DFT results

Crystal & Symmetry & expt. & Method & Remark & Highest optical phonon frequency at Γ [1/cm] \\
\hline
matlockite-type BiOBr & - & - & MS2 & without LO-TO splitting & 475 \\
hexagonal close-packed Zn & - & highest zone-centre phonon 4.57 THz (hcp, 80 K, Γ3+ mode) & HSE06+D3 & without LO-TO splitting & 161 \\
Mg3Al2Si3O12 & Ia-3d & - & vdW-DF2 & without LO-TO splitting & 993 \\
chalcostibite CuSbS2 & Pnma & CuSbS2 (orthorhombic chalcostibite, Pnma): highest zone-centre phonon 332 cm⁻¹ (film, Raman spectroscopy) & LDA & without LO-TO splitting & 354 \\
chalcopyrite ZnSnP2 & I-42d & - & revPBE & without LO-TO splitting & 331 \\
C & Fd-3m & highest zone-centre phonon 1332 cm⁻¹ (diamond, single crystal, T2g, Raman) & r2SCAN & without LO-TO splitting & 1324 \\
CsCl-type CsBr & - & highest zone-centre phonon 76.39 cm⁻¹ (measured phonon dispersion) & r2SCAN & without LO-TO splitting & 69 \\
Ca$_{12}$Al$_{14}$O$_{33}$ & I$\bar{4}$ & - & LAK & without LO-TO splitting & 938 \\
Nb$_{2}$CAs MAX phase & P6$_{3}$/mmc & - & MS2 & without LO-TO splitting & 625 \\
magnetite (Fe$_{3}$O$_{4}$) & Fd$\bar{3}$m & highest zone-centre phonon 664.9 cm⁻¹ (magnetite, A1g Raman mode, Lorentzian fit, Raman spectroscopy) & r2SCAN+D3 & D3 may have made this false; without LO-TO splitting & 668 \\
c-BN & - & highest zone-centre phonon 1056 cm⁻¹ (zinc blende (cubic), Raman scattering) & BLYP & without LO-TO splitting & 1000 \\
chalcopyrite CuGaS$_{2}$ & - & highest zone-centre phonon 372 cm⁻¹ (chalcopyrite, Raman spectroscopy) & HSE06+D3 & without LO-TO splitting & 385 \\